DFT results

Hf3Zr3Si3P2Se (Cmcm, No. 63) was studied in DFT-r2SCAN, where its formation energy from the elements equals -1.15 eV per atom.

Sr17Ti14O45 (strontium titanium oxide) (Pmm2, No. 25) was studied in r²SCAN+U, where its magnetization M equals 0.00 μB/atom.

Within DFT-r2SCAN, full-Heusler Ru2MnSi is found to have a cell volume per atom of 12.7 Å³/atom.

Within DFT-HSE06, Na9Al3Sb2As4 (Ibam) is found to have a calculated band gap of 1.57 eV.

A neutral vacancy on the N sublattice (V_N) in LiHf2N3 (lithium hafnium nitride) (C2/m, No. 12) (N-rich regime) was studied in DFT-r2SCAN, where its ΔEf equals 3.12 eV.

PtIn32Sb31 (platinum indium antimonide) (Cm, No. 8) was studied in RPBE (remark: +1.24 eV and +1.46 eV on other faces), where its H adsorption energy minus CO adsorption energy (RPBE) equals 1.48 eV.

Within DFT-r2SCAN, Zn2SiO4 (R-3) is found to have a cell volume per atom of 12.4 Å³/atom. As measured, it has a volume of 12.46 Å³/atom (diffraction).

ZnSiP2 (P-4m2, No. 115) was studied in DFT-r2SCAN, where its cell volume per atom equals 18.8 Å³/atom.

Within DFT-r2SCAN, NaBiS2 (sodium bismuth sulfide) (P41212, No. 92) is found to have a mass density of 5.09 g/cc and an energy above the convex hull of competing phases of 18 meV atom⁻¹.

Ba2SnSiAs4 (C2/c) was studied in DFT-r2SCAN, where its formation energy from the elements equals -0.80 eV per atom.

Within r²SCANh, K2Ti2S5 (C2/c) is found to have a calculated smallest valence-to-conduction band separation at the same k-point of 2.33 eV, a mass density of 2.55 g/cc and an energy above the convex hull of competing phases of 21 meV atom⁻¹.

Within DFT-r2SCAN, the (100) surface plane of Cu2Mo4O13 (copper molybdenum oxide) (P2/c, No. 13) (remark: may be polar) is found to have a surface energy γ of 0.30 J/m^2.